Q: What does Meep, on r2SCAN give for Fe<sub>2</sub>Rh<sub>5</sub>Si (Pbam) (gap: HSE06)?
A: The reticle-induced offset in best focus between two pitches is 8.7 nm and the dense L/S contrast of the mask is 94.8 %.

Q: What does the Bethe-Salpeter equation (on r2SCAN's bands, from HSE06's gap) give for Pb<sub>2</sub>OF<sub>2</sub> (P4<sub>2</sub>/nmc) (gap: HSE06)?
A: The first bright exciton energy (based on the HSE06 gap) is 3.64 eV.

Task: estimate the Boltzmann equation in the hybrid HSE06 result for Mg<sub>3</sub>TeO<sub>6</sub> (R-3).
Answer: relative coherence contribution to the lattice thermal conductivity at 300 K (BTE, HSE06) 8.33 %, max-to-min anisotropy ratio of the phonon thermal conductivity at 300 K from HSE06 BTE calculations 1.01, phonon thermal conductivity κ<sub>ph</sub> in the direction where it is lowest, from the Boltzmann equation with HSE06 at 300 K 7.44 W/m-K, mean relative phonon linewidth at 300 K (HSE06) 1.8 % and mean phonon thermal conductivity at 300 K from Boltzmann transport with the HSE06 hybrid functional 7.46 W/m-K

Q: What does GGA-PBEsol give for pyrochlore Bi<sub>2</sub>Ru<sub>2</sub>O<sub>7</sub> (wavelength: 633, thickness: 10)?
A: The red–green coordinate a* is 15, the colour coordinate b* is -23, the CIELAB chroma C*<sub>ab</sub> is 27, the fraction of incident solar radiation absorbed by a flat surface is 46 %, the light transmittance τ<sub>v</sub> of a layer of thickness 10 nm under daylight illumination is 82 % and the hyperbolic bandwidth is 0.00 eV.

Task: estimate the r2SCANh result for Mg<sub>2</sub>ZrO<sub>4</sub> (P4<sub>1</sub>22).
Answer: calculated minimum direct energy gap 6.13 eV, calculated SOC-corrected band gap 6.12 eV, mass per unit volume 4.13 g/cm^3 and energy relative to competing phases 67 meV/atom

Task: estimate the r²SCAN result for Hf<sub>4</sub>C<sub>3</sub> (R-3m).
Answer: incompressibility 183 GPa

Task: estimate the r²SCAN result for DyCl3 (C2/m).
Answer: shear modulus μ 4 GPa and Young's modulus 11 GPa

Task: estimate the Boltzmann equation in r2SCAN result for alpha-LiAlO2 (R-3m).
Answer: relative coherence contribution to the lattice thermal conductivity at 300 K (BTE, r2SCAN) 1.68 %, ratio of maximum to minimum directional lattice thermal conductivity at 300 K from the Boltzmann transport equation with the r2SCAN functional 2.80, smallest principal value of the lattice thermal conductivity tensor at 300 K calculated with the r²SCAN functional 10.9 W/m-K, r2SCAN BTE mode-averaged phonon linewidth normalized by frequency at 300 K 1.41 % and direction-averaged lattice contribution to the thermal conductivity at 300 K from Boltzmann transport theory at the r2SCAN level 23.90 W/m-K
Measurements on LiAlO2 (P41212) find a thermal conductivity of 13.5 W/(m K) (300 K, experimental value quoted from Ortiz et al.).